DFT-r2SCAN run on Rb2LiFeF6 (Fm-3m) finished: shear modulus = 23 GPa, Young's modulus = 60 GPa
DFT-HSE06 run on BaPbHf2Ge3O12 (P212121) finished: calculated least direct gap = 5.86 eV, calculated band gap with spin-orbit coupling = 5.36 eV
DFT-r2SCAN run on HfN (P63/mmc) finished: volume = 12 Å³/atom [experiment: HfN (Fm-3m): volume = 11.53 Å³/atom (diffraction)]
r²SCAN+rVV10 run on La2SbTe3 (P-4m2), (001) surface plane finished: work function = 5.0 eV
DFT-r2SCAN run on Rb2RaCu (P-3m1) finished: density = 3.09 g/cm³, cohesive energy = 1.67 eV/atom
DFT-r2SCAN run on PtAu4 (R-3m), (01-18) surface plane finished: surface energy = 1.0 J/m2
r²SCAN-L run on LiBeP (P4/nmm), element: P finished: change of ³¹P's mean shielding with volume = -3.79 ppm per %, largest span of ³¹P's shielding = 100 ppm
DFT-r2SCAN run on PdZn (Cmmm), (100) surface plane finished: work function = 4.7 eV
r²SCAN+rVV10 run on ZnIn (R-3m) finished: shear modulus = 22 GPa, Young's modulus = 59 GPa
DFT-r2SCAN run on lithiated spinel LiTiO2 finished: volume = 9 Å³/atom
r²SCAN, at 0 K, by one route run on LiAl2NbN4 (P21) finished: spontaneous polarisation = 119.2 μC/cm²
AMSET (on r²SCAN's bands) run on Ca4MgAl10C10 (P-3m1) finished: mobility of electrons in the photodiode = 209.2 cm²/(V s), mobility of holes in the photodiode = 39.6 cm²/(V s)
G0W0 from r²SCAN run on Ba2BiMgO6 (Fm-3m) finished: narrowing of the bands at the Fermi level by G0W0 from r2SCAN = 8 %, occupied bandwidth by G0W0 from r2SCAN = 2.84 eV, quasiparticle weight Z at the Fermi level by G0W0 from r2SCAN = 0.45
DFT-r2SCAN run on Sr2AgHg2(AsO4)3 (I41/acd), (101) surface plane (remark: perhaps lowered by a distortion) finished: surface energy = 0.8 J/m2
DFT-r2SCAN run on Ti4GeB4N (P-6m2) finished: volume = 10 Å³/atom
PBE0 run on Sr2Br3F13 (P-1) finished: volume = 20 Å³/atom
Boltzmann transport at a constant relaxation time (r²SCAN's bands fitted to HSE06's, with spin-orbit coupling) run on Zn2TiGeN4 (I-4), temperature: 600, bands: hse06, doping: 21 finished: Seebeck coefficient with 10²¹ electrons per cm³ at 600 K from the bands alone = -97 μV/K, conductivity mass with 10²¹ electrons per cm³ at 600 K = 1.11 mₑ, complexity factor with 10²¹ electrons per cm³ at 600 K = 1.9, peak power factor with electrons at 600 K for 10 fs = 25.0 μW/(cm K²), peak power factor with electrons at 600 K for 10 fs along the best axis = 27.4 μW/(cm K²), ratio of the best axis's peak power factor with electrons at 600 K to the worst axis's at that doping = 1.2
DFT-HSE06 run on Pt2SnO6 (P21/c) finished: lattice thermal conductivity in its best direction at 300 K by the Boltzmann equation in HSE06 = 18.28 W/(m K)
DFT-r2SCAN run on Cd3Ga2As2Se2S (Imm2) finished: electronic permittivity by r2SCAN = 8.22
r²SCAN, at 300 K with vibrations run on LaPt3Se4 (Pm-3n) finished: volume at 300 K with vibrations by r2SCAN = 22.07 Å³ per atom
r²SCAN+rVV10 run on TlInGaI3 (P21/m), (11-1) surface plane finished: surface energy = 0.2 J/m2
r²SCAN+U run on Cu3Ti2Ta2O12 (Pn-3) finished: magnetic moment = 0.0 μB/atom
r²SCAN, from the Fermi surface run on GeCl3 (R-3c) finished: mean plasma frequency = 2.42 eV
r²SCAN+D4 run on Ta2Nb2C3S2 (P-3m1) finished: density = 8.73 g/cm³, energy above competing phases = 21 meV/atom, states at Fermi level = 0.14 per eV per atom
DFT-r2SCAN run on Zr5Mo (C2/m) finished: magnetic moment = 0.0 μB/atom
DFT-r2SCAN run on Cu14Zn9Si3 (R3m), (11-20) surface plane finished: work function = 4.7 eV
HSE06+D3 run on Mg2P2Se6 (P-31c) finished: calculated least direct gap = 2.97 eV, density = 4.31 g/cm³, energy above competing phases = -91 meV/atom
DFT-r2SCAN run on MgBe3S4 (I-42m) finished: bulk modulus = 86 GPa
DFT-HSE06 run on Pb5Ti6SnO18 (P4mm) finished: formation energy = -2.4 eV/atom
r²SCAN+rVV10 run on CuGaGe2P4 (Pmm2) finished: calculated band gap = 0.0 eV
r²SCAN+rVV10 run on Pm3S4 (I-42d) finished: volume = 22 Å³/atom
DFT-r2SCAN run on CaIn4Sn4 (I4/mmm) finished: density = 6.62 g/cm³, energy above competing phases = 132 meV/atom, cohesive energy = 2.79 eV/atom, states at Fermi level = 0.41 per eV per atom